Computed values

PBE run on Ca4In4SbAs3 (space group #160), neutral As monovacancy, 24-atom supercell, elemental reference states (remark: doubtful: it includes the strain energy of another functional's geometry) finished: defect formation enthalpy ΔHf = 2.09 eV
r2SCAN run on ordered Mg0.25Cd0.75O (space group #8), (010) face, 5.3 Å thick layer (remark: doubtful: it includes the strain energy of another functional's geometry) finished: E_surf = 1.01 J/m²
PBE run on cubic magnesium phosphide, Te substituting for P (site 1 of 2), site fraction 1/16 (remark: doubtful: it includes the strain energy of another functional's geometry) finished: energy of substitution = 1.56 eV
RPBE+U run on Li7TaO6 (space group #146), Ni substituting for Li (site 3 of 3), x_Ni = 7.14% (remark: doubtful) finished: calculated maximum gap around the Fermi energy = 3.688 eV
PW91 run on gamma-copper(I) bromide, (110) face, 3.9 Å thick layer finished: electron affinity χ = 3.03 eV
PBE run on CrB-type ZrNi (remark: doubtful: it includes the strain energy of another functional's geometry) finished: E_f = -0.46 eV per atom; vs experimental value: formation enthalpy = -101 kJ/mol (298 K, direct synthesis calorimetry)
rev-vdW-DF2 run on WMo2 (space group #69), (001) face, 20.2 Å thick layer finished: DOS near EF (about ±0.2 eV) = 0.746 states/eV per atom
r2SCAN run on tungsten dioxide, nanosheet finished: cell length a = 2.824 Å, thickness excluding van der Waals radii = 2.463 Å